Simulation summary

DFT (LDA) run on beta-BeO finished: cell volume per atom = 7.0 Å^3/atom; vs expt.: volume = 6.97 Å³/atom (diffraction)
DFT (PBEsol) run on NbNi6Si [P-6m2, hexagonal] finished: frequency of the lowest Γ-point optical mode (negative values denote imaginary frequencies) = 100.6 cm⁻¹, basal-plane resistivity due to electron-phonon scattering at 300 K = 33.35 micro-ohm cm, ρ_ph(300 K) along c = 9.831 micro-ohm cm, electron-phonon coupling strength λ = 0.128, average distance an electron travels between collisions at 300 K = 11.06 nm